At the BEEF-vdW level, a neutral Co interstitial in Ti5Co2 (C2/c) (28-atom cell, Co-rich) (remark: doubtful: it includes the strain energy of another functional's geometry) shows a formation energy E_f of 0.14 eV.
At the DFT (PBEsol) level, a Nb atom occupying a Si lattice site in Si2CN4 (Pc, No. 7) (1 in 8) (remark: doubtful: it relaxed to a cell whose proportions differ from the given one's by over 8%) shows a total spin moment per cell of 1 Bohr magnetons and a maximum spin magnetic moment on a single atom of 0.440 Bohr magnetons.
At the MACE-MPA-0 (machine-learned potential) level, the neutral Sb self-interstitial in Ga6PSb5 (Pmm2, No. 25) (24-atom cell, from the pure elements) shows a formation energy E_f of 2.54 eV.
At the DFT (r2SCAN) level, Zn2Hg2SSeTe2 (Pmm2, No. 25) shows a cell volume per atom of 27.9 Å^3/atom.
According to DFT (r2SCAN), a Ru atom occupying an Ir lattice site in IrAlF6 (R-3, No. 148) (1 in 4) has a substitutional energy of -1.25 eV.
According to DFT (PBEsol), Mg3Y3PtPd2 (P31m, No. 157) has a density of states within about 0.4 eV of the Fermi energy of 0.719 states/eV per atom.
According to DFT (r2SCAN), the (110) surface plane of Ta2Nb2Ru (I4/mmm, No. 139) (9.0 Å film) has a density of states within about 0.2 eV of the Fermi energy of 0.943 states/eV per atom.
At the r²SCAN+D3(BJ)+SOC level, the (100) surface plane of Sc2Cu2In (P4/mbm, No. 127) (3.6 Å film) shows a calculated band gap Eg of 0.00 eV.
According to hybrid DFT (HSE06), a Si atom occupying a Sb lattice site in Sr2CdAsSb (Cmc2_1, No. 36) (1 in 6) (remark: doubtful) has a substitutional energy of 2.41 eV.
At the MS2 level, Nb6AlGaC2 (Amm2) shows a calculated band gap Eg of 0.00 eV.
At the WC level, ZnSnF6 (R-3, No. 148) shows a cell volume per atom of 13.1 Å^3/atom. Experimentally, it has a volume of 13.55 Å³/atom (diffraction).
At the PET-MAD-S 1.6 (machine-learned potential) level, Ca6CuPdGa6Sn4 (P-62m) shows an elastic modulus C44 of 40.83 GPa, a max. Γ phonon freq. (computed cell) of 230.6 cm-1, a mixing energy relative to Ca3PdGa3Sn2 and Ca3CuGa3Sn2 in the P-62m structure of -0.084 meV/atom, a Poisson's ratio (Hill) of 0.270, a polycrystalline P-wave velocity of 4.161 km/s and a polycrystalline transverse sound velocity of 2.337 km/s.
At the PET-MAD-S 1.6 (machine-learned potential) level, an Ag atom occupying a K lattice site in KCuBi2S4 (P2_1, No. 4) (1 in 4) shows a substitutional energy of 2.98 eV.
At the PBE0@PBE level, the (11-20) surface of MgBeSe2 (P3m1) (7.8 Å film) shows an electron affinity χ of 2.26 eV.
At the BLYP level, a Sb atom occupying an Ir lattice site in ZnIrF6 (R-3, No. 148) (1 in 4) (remark: doubtful: it includes the strain energy of another functional's geometry) shows a substitutional energy of -1.87 eV.
At the HSE03 level, the neutral In vacancy (next to 1 In and 3 Se) in In2GaSe3 (C2/m, No. 12) (36-atom cell) (remark: doubtful) shows a calculated maximum gap around the Fermi energy of 0.686 eV.